According to PET-OMAD-S (machine-learned potential), RbTlO2 [R-3m, No. 166] has a mean atomic volume of 16.6 Å3/atom.
According to r2SCAN-L, L12 ZrAl3 has a mean atomic volume of 16.9 Å3/atom. Experiment gives ZrAl3 (I4/mmm) a volume of 17.26 Å³/atom (diffraction).
According to DFT (LDA), MgPb5SSe5 [P2/m, No. 10] has a mean atomic volume of 25.6 Å3/atom.
According to HISS, Ag2Te [P212121, No. 19] has a mean atomic volume of 23.5 Å3/atom. Experiment gives Ag2Te (P21/c) a volume of 22.56 Å³/atom (297 K, diffraction).